Calculated properties

Crystal	Space group	System	Functional	Volume per atom [Å3/atom]	measured
CsNiTe3	P63/mmc	-	r²SCAN+rVV10	34.0	-
PuW2O7	Cmc21	-	r²SCAN	12.6	-
CsPbLuF6	P21	-	PBE	19.4	-
NaAgS	P4222	-	r²SCAN	23.3	-
KCu2VS4	Ama2	-	r²SCAN+rVV10	21.4	-
barium platinate	Pnma	-	r²SCAN	15.5	-
rubidium hexafluorotitanate	Fm-3m	-	HSE06	18.7	-
Mn5Si3	P63/mcm	-	PBEsol	11.0	volume = 12.38 Å³/atom (diffraction)
CsCo3O6	C2	-	r²SCAN+U	14.5	-
LiMn2FeO4	I-4	-	r²SCAN+U	12.1	-
Cs2KBiF6	Fm-3m	-	PBE	23.3	volume = 21.83 Å³/atom (diffraction)
Rb3Zn2Ga2F13	I4/mmm	NSP calculation	r²SCAN	12.9	-
Ba2BeBiN	P21/m	-	r²SCAN+rVV10	34.1	-
TaPd2	Immm	-	r²SCAN	15.5	volume = 15.36 Å³/atom (diffraction)
Sc2FeAlSi	Imm2	-	r²SCAN	17.4	-
Ni2In-type barium fluoride	-	-	PBE0	17.1	BaF2 (Fm-3m): volume = 19.86 Å³/atom (diffraction)
gadolinium orthoferrite	Pnma	-	r²SCAN+U	11.5	volume = 11.50 Å³/atom (diffraction)
FrAsS2	Cc	-	r²SCAN	36.8	-
Rb2Ni5Se5	I4/m	-	r²SCAN	22.1	-
Mo4NiH5	I4/m	-	r²SCAN	8.3	-
UMn2B2	I4/mmm	-	r²SCAN	12.3	-
YSb2O4Cl	P21/c	-	PBE	17.0	-
Na9Sm6NbO16	P2	-	HSE06	14.0	-
KPtBi	P21/m	NSP calculation	r²SCAN	31.2	-